Calculated properties

* monoclinic Hf4CO (P2/m, No. 10): HSEsol (remark: without LO-TO splitting) maximum zone-center phonon frequency (no LO-TO splitting) 611 cm⁻¹
* ScPd2Zn2 (P-3m1): GGA-PBEsol V/N 17 A^3/atom
* α-carbon monoxide, at 1.5 GPa: LDA (remark: without LO-TO splitting) maximum zone-center phonon frequency (no LO-TO splitting) 2212 cm⁻¹ [lab value: CO (P213) at ambient pressure: highest zone-centre phonon 2139 cm⁻¹ (Raman scattering)]
* hexagonal PdIn (P63/mmc, No. 194): rev-vdW-DF2 lowest optical-branch frequency at the BZ center (negative for an imaginary mode) 124.9 cm⁻¹